Calculated properties

ε-iron monosilicide, +3% uniaxial strain parallel to [110]; GGA-PBEsol (remark: doubtful: the gap is so narrow that the bands may be crossed or inverted); calculated smallest direct gap: 0.102 eV [experiment: unstrained FeSi (cubic FeSi (B20), P213): smallest direct gap = 0.07 eV (single crystal, 7 K, spectroscopic ellipsometry)]
orthorhombic Co5Cu2Al7 (space group Cmmm); GGA-PBEsol; density of states within about 0.4 eV of the Fermi level: 0.517 states/eV per atom; spin polarisation near the Fermi level: -0.74 %; largest spin moment on one atom: 0.141 μB